Computed values

Calculations on AlHf₃LiNiPd₂Sn₂ in Imm2 with HSE06 yield a calculated band gap of 0.70 eV.

With HSE06, we obtain for PbHf2O5 in P21/c a calculated band gap of 3.87 eV.

With HSE06, we obtain for AsBr₈Cl₂₄I₁₂Sb₃ in P-1 a calculated band gap of 1.31 eV.

Calculations on AsGaO₄ in P2/c with HSE06 yield a calculated band gap of 5.33 eV.

Calculations on C₃N₆Tm₂ in R-3c with HSE06 (remark: 4f levels left out) yield a calculated band gap of 5.40 eV.

Calculations on GeO₅Y₂ in C2/c with HSE06 yield a calculated band gap of 5.87 eV.

With HSE06, we obtain for BeBr₆Pt in P-1 a calculated band gap of 2.08 eV.

With HSE06, we obtain for Cr2O3 in R-3c a calculated band gap of 4.53 eV. As measured, Cr2O3 (R-3c) has a band gap of 3.4 eV.

With r2SCAN, we obtain for BGaV in Cmcm a calculated band gap of 0.00 eV.

Calculations on Sb₂Se₂Te in P2₁/c with HSE06 yield a calculated band gap of 1.20 eV.

Calculations on CuIn2PS2 in I-4m2 with HSE06 yield a calculated band gap of 0.98 eV.

Calculations on zircon O₄ScV with HSE06 yield a calculated band gap of 4.17 eV. Experimentally, O4ScV (I41/amd) has an optical gap of 3.49 eV (77 K, lowest band of the luminescence excitation spectrum).

With HSE06, we obtain for PbIn15O24 in P-1 a calculated band gap of 0.97 eV.

Calculations on MgMoTeO6 in P21212 with G0W0 with spin-orbit coupling yield a calculated band gap of 4.98 eV.

Calculations on O₁₃Sr₄W₃ in P-1 with HSE06 yield a calculated band gap of 4.16 eV.

With r2SCANh, we obtain for post-titanite CaGe₂O₅ a calculated band gap of 4.79 eV.

Calculations on BMgO₃Rb in P2₁3 with HSE06 yield a calculated band gap of 6.21 eV.

Calculations on Li₃LuN₂ in Ia-3 with HSE06 yield a calculated band gap of 3.11 eV.

Calculations on Sr₂(SO₄)₂·H₂O in P3₁21 with HSE06 yield a calculated band gap of 7.50 eV.

With r2SCAN+rVV10, we obtain for CsCu₂O₄RbTi in Ima2 a calculated band gap of 2.17 eV.

Calculations on BaIn₂S₅SeSi in P3₁ with HSE06+D3 yield a calculated band gap of 3.11 eV.

Calculations on N₃SrZr₂ in P6₃mc with r2SCAN yield a calculated band gap of 0.00 eV.

Calculations on Al₅Ba₂Ir₇Pt₂Zr₃ in P4mm with r2SCAN yield a calculated band gap of 0.00 eV.

With evGW0, we obtain for Sr3Sn2O7 in Cmc21 a calculated band gap of 4.94 eV.

With HSE06, we obtain for AlHO₂ in C2/m a calculated band gap of 6.82 eV.

Calculations on Na₆S₈SbTa in P-4 with r2SCAN+rVV10 yield a calculated band gap of 2.42 eV.

Calculations on BBiHf₇O₃₂Si₇ in Pmm2 with HSE06 yield a calculated band gap of 2.43 eV.

With r2SCAN, we obtain for GdHf₆O₁₆Ta in P1 a calculated band gap of 4.14 eV.

With r2SCAN, we obtain for BaC₂N₂O₂ in R-3c a calculated band gap of 5.07 eV.

Calculations on β-cristobalite-type GeO₂ in I-42d with HSE06 yield a calculated band gap of 5.81 eV. Experiment gives GeO2 (rutile, P42/mnm) an optical gap of 5.35 eV (direct-allowed transition).

With HSE06, we obtain for Ca16Si3Sb2Te7 in P1 a calculated band gap of 1.57 eV.

With r2SCAN, we obtain for CoNiPt₂ in I4/mmm a calculated band gap of 0.00 eV.